{"formula": "MoW2", "sg": "Fmmm", "case": "on the lattice of TaW2", "xc": "PBE", "density of electronic states g(E) within roughly 0.2 eV on either side of the Fermi level [states/eV per atom]": 0.497, "average Fermi velocity [10⁵ m/s]": 7.567}
{"formula": "dyscrasite (Ag3Sb)", "sg": "Pmm2, no. 25", "xc": "LDA", "density of electronic states g(E) within roughly 0.2 eV on either side of the Fermi level [states/eV per atom]": 0.265, "average Fermi velocity [10⁵ m/s]": 9.511}
{"formula": "PdAg3", "sg": "Cmmm", "xc": "RPBE+SOC", "density of electronic states g(E) within roughly 0.2 eV on either side of the Fermi level [states/eV per atom]": 0.298, "average Fermi velocity [10⁵ m/s]": 9.046}
{"formula": "CoNi2TiAl4", "sg": "Pmmm, no. 47", "case": "lattice parameters set to CoNi2CuAl4 values", "xc": "PBEsol", "density of electronic states g(E) within roughly 0.2 eV on either side of the Fermi level [states/eV per atom]": 0.610}
{"formula": "B1 HfN", "case": "under 1.5 GPa", "xc": "PBE", "density of electronic states g(E) within roughly 0.2 eV on either side of the Fermi level [states/eV per atom]": 0.308, "average Fermi velocity [10⁵ m/s]": 10.77, "free-carrier plasma energy averaged over all directions [eV]": 9.187, "orientationally averaged ρλ figure of merit [10⁻¹⁶ Ω m²]": 6.587, "experimental value": "HfN (Fm-3m): plasma energy 8.09 eV (film, 295 K, Drude-Lorentz fit to published optical spectra)"}
{"formula": "CsCl-type PdMg", "xc": "r2SCAN+SOC", "density of electronic states g(E) within roughly 0.2 eV on either side of the Fermi level [states/eV per atom]": 0.432, "average Fermi velocity [10⁵ m/s]": 8.119}
{"formula": "GaVS2Se2", "sg": "Pm, no. 6", "xc": "LDA", "density of electronic states g(E) within roughly 0.2 eV on either side of the Fermi level [states/eV per atom]": 0.515, "largest single-site spin moment (m_max) [μ_B]": 0.000}
{"formula": "Ti3Se5S", "case": "2D slab, +1% in-plane biaxial strain", "xc": "PBE", "density of electronic states g(E) within roughly 0.2 eV on either side of the Fermi level [states/eV per atom]": 0.222, "energy relative to the unstrained structure [meV per atom]": 1.272, "average in-plane stress σ2D (+ tensile, − compressive) [N/m]": 0.808}
{"formula": "Ba3P", "sg": "P63/mcm, no. 193", "case": "under 6 GPa", "xc": "r2SCAN+SOC", "remark": "doubtful", "density of electronic states g(E) within roughly 0.2 eV on either side of the Fermi level [states/eV per atom]": 0.650}
{"formula": "hcp Mg", "sg": "P63/mmc, no. 194", "xc": "r²SCAN", "density of electronic states g(E) within roughly 0.2 eV on either side of the Fermi level [states/eV per atom]": 0.335, "structural energy difference relative to the R-3m form [meV per atom]": -4.91}
{"formula": "Ga2Se2Te", "sg": "R3m, no. 160", "case": "lattice parameters set to Sb2Se2Te values", "xc": "optB88-vdW", "remark": "doubtful", "density of electronic states g(E) within roughly 0.2 eV on either side of the Fermi level [states/eV per atom]": 0.464}
{"formula": "V3Se4", "sg": "C2/m", "case": "+2% biaxial strain in the (001) plane", "xc": "LDA", "density of electronic states g(E) within roughly 0.2 eV on either side of the Fermi level [states/eV per atom]": 0.585, "spin polarisation in the vicinity of the Fermi level [%]": 10.03, "largest single-site spin moment (m_max) [μ_B]": 1.611}